Compound & Space group & experiment & Functional & Result \\
\hline
Mg(ClO₄)₂ (anhydrous magnesium perchlorate) & C2/m & Mg(ClO4)2 (P21/c): volume = 12.82 Å³/atom (296 K, diffraction) & r2SCAN & average volume per atom 14 A^3/atom \\
(C₃N₃Cl₃)(Cl₂)₃ & R3 & - & PBE+D3 & mass per unit volume 1.69 g cm⁻³ \\
Ir₉Cu & R3̄m & - & PBE & formation energy from the elements 0.0 eV/atom \\
Fe₂TeO₆ (iron(III) tellurate) & P2₁ & Fe2TeO6 (P42/mnm): ordered moment = 4.35 μB (for Fe, 3 K, neutron powder diffraction) & r2SCAN+U+rVV10 & largest local moment 3.90 μ_B; saturation magnetisation μ_0M_s 0.00 T; magnetic energy difference ΔE = E_other − E_FM (lowest-energy other order) -144 meV per magnetic atom \\
TiMnNi₂Sb₂ & I4̄2d & - & PBE & mass per unit volume 7.33 g cm⁻³; E_compound − E_competing phases -47 meV/atom; energy of cohesion 4.40 eV/atom \\
CrF₄ (chromium(IV) fluoride) & P4₁2₁2 & CrF4 (amorphous): density = 2.89 g/cm³ & r2SCAN & mass per unit volume 3.59 g cm⁻³; energy of cohesion 4.10 eV/atom \\
AgRuF8 & P4/nmm & - & PBE & mass per unit volume 2.72 g cm⁻³; E_compound − E_competing phases 10 meV/atom; energy of cohesion 3.32 eV/atom; electronic DOS g(E_F) 1.11 per eV per atom \\
SiBCP & P3m1 & - & PBE & formation energy from the elements -0.3 eV/atom \\